Simulation summary

1. Zr2Ti2Te5Se3, sheet: DFT (PBE) mean nearest-neighbour (NN) spacing 2.694 Å, geometric thickness (center to center of the outermost atoms) 3.700 Å, lattice parameter a 7.565 Å, cell parameter along the b axis 13.16 Å, average distance from Se to its 3 nearest neighbors 2.617 Å, average distance from Te to its 3 nearest neighbors 2.866 Å
2. TiN, (001) surface plane, 4.2-Å-thick slab: DFT (PBE) E_vac − EF 2.64 eV [measured: TiN (Fm-3m): work function 3.74 eV (approximate value)]
3. NiSi, (010) film, approx. thickness 10 Å, Pd instead of the outermost Ni: AM05 E_vac − EF 4.77 eV
4. PtS2 (P-3m1), sheet, 1 ML: HSEsol computed electronic band gap 2.69 eV [measured: PtS2 (1T layered, P-3m1): band gap 1.03 eV (few layers, film, 3.8 nm, 77 K, STS)]
5. AlHf (P4/mmm), Nb substitutional on Hf, Nb doping level: 6.25%: DFT (PBE) DOS within ~0.4 eV of EF 0.701 states/eV per atom
6. ordered Hf0.5Zr0.5S1.5Se0.5 (Pm), neutral Se antisite on the S site (site 3 of 3), 24-atom host supercell: vdW-DF computed maximum gap around the Fermi energy 0.598 eV, computed E_LUMO − E_HOMO 0.598 eV
7. ordered Mg0.5Zn0.5O (Pmn21), (100) surface plane, 8.2-Å-thick slab: rigid-ion Morse (force field) surface energy γ 1.27 J m⁻²
8. MnCoP2, (010) film, slab thickness of about 10 Å, indexed in the ordered cell, P atoms nearest the surface replaced with Sb: DFT (PBE) total magnetic moment per atom 0.44 μB per atom